Calculated properties

Formula  Symmetry  Case  Theory  Remark  Result  observed
Zn<sub>2</sub>Hg<sub>2</sub>SeTe<sub>3</sub>  P3m1, #156  -  HSE06  -  volume 31 Å^3/atom  -
In4TeSeS2  R3m  -  PBEsol+D3(BJ)  -  calculated band gap 0.2 eV  -
ScInAl<sub>2</sub>N<sub>4</sub>  P2/m, #10  at a pressure of 6 GPa  r2SCAN  -  lattice parameter a 5.214 Å; cell length b 3.036 Å; unit-cell parameter c 5.292 Å; crystal density 5.662 g/cm^3; mean nearest-neighbour (NN) spacing 2.096 Å; minimum first-shell coordination distance d<sub>min</sub> of Al 2.052 Å  -
Ta4MoW5  P4/mmm  -  HSE06  -  heat of formation -0.1 eV/atom  -
Zr4C2TeSe  P-6m2  -  WC  doubtful: it includes the strain energy of another functional's geometry  heat of formation -1.2 eV/atom  -
ZrSn<sub>2</sub>S<sub>2</sub>Se<sub>4</sub>  P3m1, #156  -  rVV10  -  elastic constant C<sub>33</sub> 36.55 GPa; elastic constant C<sub>44</sub> 9.59 GPa; VRH Poisson's ratio 0.268  -
Ga<sub>4</sub>NP<sub>3</sub>  P3m1, #156  -  LDA  -  heat of formation -0.3 eV/atom  -
AgAuCl4  C2/c  -1% biaxial strain in the (001) plane  HSE06+D3(BJ)  -  volume 24 Å^3/atom  unstrained AgAuCl4 (C2/c): volume = 24.88 Å³/atom (diffraction)
Al<sub>3</sub>PSb<sub>2</sub>  I-4m2, #119  at a pressure of 6 GPa  PBEsol  doubtful: two programs disagree under PBEsol  κ<sub>l</sub>,avg (300 K) 13.19 W/m-K; basal-plane (⊥ c) lattice thermal conductivity at room temperature 15.84 W/m-K; average lattice thermal conductivity of the isotopically pure crystal at room temperature 13.30 W/m-K  -
stishovite (silicon dioxide)  P4<sub>2</sub>/mnm, #136  uniaxially strained by -1% along [100]  PET-OMAD-S+D3(BJ) (machine-learned potential)  -  ΔE vs. the undeformed cell 0.718 meV per atom; uniaxial tensile stress (negative in compression) -3.198 GPa  -
CaAuZn2  R3m  -  PBEsol  -  orientation-averaged ρλ product 10.74 10⁻¹⁶ Ω m²; in-plane ρλ product 9.511 10⁻¹⁶ Ω m²; ρλ along the c-axis 14.49 10⁻¹⁶ Ω m²; VRH Poisson's ratio 0.300; aggregate compressional wave velocity V<sub>P</sub> 3.365 km s⁻¹; transverse wave speed c<sub>T</sub> in a polycrystalline solid 1.797 km s⁻¹  -
Cs3RbAu2As2  Pm  -  PBEsol  without LO-TO splitting  top zone-centre optical mode 207 1/cm  -